Simulation summary

Calculations on HfNiTiW3 [No. 160] with vdW-DF2 (remark: doubtful: it includes the strain energy of another functional's geometry) yield an enthalpy of mixing ΔH_mix from the F-43m end members HfTiNi4 and HfTiW4 of 112.3 meV per atom.
With DFT (PBEsol), we obtain for Ti3Pd5 [P4/mmm] (+1.6% biaxial strain in the (110) plane) a N(E) within ~0.2 eV of EF of 0.709 states/eV per atom, a strain-induced change in total energy of 7.793 meV per atom and an average in-plane stress (tensile positive) of 4.916 GPa.
Calculations on MgBiSbF12 [P1] (+3% biaxial strain in the (001) plane) with r2SCAN+rVV10 yield a mean atomic volume of 13.5 Å³ per atom.
With hybrid DFT (HSE06), we obtain for SnTi [No. 194] (remark: without LO-TO splitting) a highest Γ-point phonon frequency of 269 cm⁻¹.
With DFT (r2SCAN), we obtain for AgAlCd2S4 [No. 121] an E_f of -0.88 eV per atom.
With DFT (PBEsol), we obtain for Cu3O4Sr [No. 65] a magnetic moment per atom of 0.04 μ_B/atom.
With DFT (LDA), we obtain for CdMgP4Si2 [No. 82] an average electronic part of the relative permittivity of 10.01 and a long-wavelength index of refraction (isotropic average) of 3.164.
With hybrid DFT (HSE06), we obtain for ZnAs [Pbca] (-2.4% uniaxial strain along [010], other dimensions held) a theoretical direct gap Eg,dir of 1.452 eV.
Calculations on NaRbS [No. 187] with DFT (PBEsol) yield a hole effective mass mh* harmonically averaged over directions of 0.777 m_0, a G_VRH of 9.56 GPa, a Young's modulus E in the Hill approximation of 24.91 GPa, a stiffness matrix element C11 of 47.50 GPa and a stiffness matrix element C12 of 27.56 GPa.
Calculations on W2IrNi [Pmmm] with WC yield a N(E) within ~0.2 eV of EF of 0.712 states/eV per atom and a ⟨vF⟩ of 3.688 10⁵ m/s.
With r2SCAN+rVV10, we obtain for Ir2SSe5Zr [No. 8] (1.5 GPa) a softest optical mode frequency at q = 0 (negative if unstable) of 72.56 cm⁻¹.
Calculations on GeSi3Sn6 [No. 160] (+1% strain applied along the [11-20] axis) with DFT (r2SCAN) yield a softest optical mode frequency at q = 0 (negative if unstable) of 32.19 cm⁻¹.
Calculations on Ge2PbSn [No. 26] (ε_biax = +1.6% in the (001) plane) with DFT (r2SCAN) (remark: without LO-TO splitting) yield a highest Γ-point phonon frequency of 218 cm⁻¹.
Calculations on Hf2GaN [R3m] (at 10 GPa) with DFT (PBEsol) yield a N(E) within ~0.2 eV of EF of 0.330 states/eV per atom, a ⟨vF⟩ of 5.235 10⁵ m/s, a free-carrier plasma energy averaged over all directions of 4.332 eV, a Drude ħω_p (ab-plane component) of 4.713 eV, a Drude plasma energy ħω_p along the c axis of 3.446 eV and a product of resistivity and electron mean free path, averaged over directions of 15.33 10⁻¹⁶ Ω m².
Calculations on CaSb2Zr [No. 160] with DFT (PBEsol) yield a mean atomic volume of 27.5 Å³ per atom.
Calculations on InN6Sc3Y2 [No. 47] with DFT (PBEsol) yield a S-wave velocity of the polycrystalline material of 4.659 km s⁻¹ and a Debye characteristic temperature from elastic data of 661.7 K.
With DFT (PBEsol), we obtain for IrO4Pd [No. 65] (ε_biax = +0.75% in the (001) plane) (remark: without LO-TO splitting) a highest Γ-point phonon frequency of 707 cm⁻¹.
Calculations on CaCl6RbSb [No. 149] with r2SCAN+rVV10 yield an E_f of -1.92 eV per atom.
Calculations on Cu2Ni [No. 139] with hybrid DFT (HSE06) yield a mean atomic volume of 11.4 Å³ per atom.
With PET-OMat-S (machine-learned potential), we obtain for AlAsIn2Sb2 [No. 119] (ε_biax = +4.5% in the (001) plane) a mean atomic volume of 33.3 Å³ per atom.
Calculations on BaMgBiF [P4/nmm] (-2% biaxial strain in the (001) plane) with PBE0 yield a theoretical direct gap Eg,dir of 2.247 eV. When unstrained BaMgBiF (LaOAgS-type (1111) tetragonal, P4/nmm) is measured, the band gap is 0.9 eV (powder, diffuse reflectance).
Calculations on AsOS2Sb [No. 36] with rVV10 yield an ω_max(Γ) of the simulation cell of 660.5 cm⁻¹.
With HSE06+BSE, we obtain for CsTlTiF6 [P312] an EB of the lowest-lying direct exciton of 2.441 eV, a first bright exciton energy EX of 2.990 eV and a refractive index n at 589 nm with electron-hole interaction of 1.738.
Calculations on Al8As3P4Sb [No. 156] (-0.75% strain applied along the [11-20] axis) with hybrid DFT (HSE06) yield a mean atomic volume of 22.3 Å³ per atom.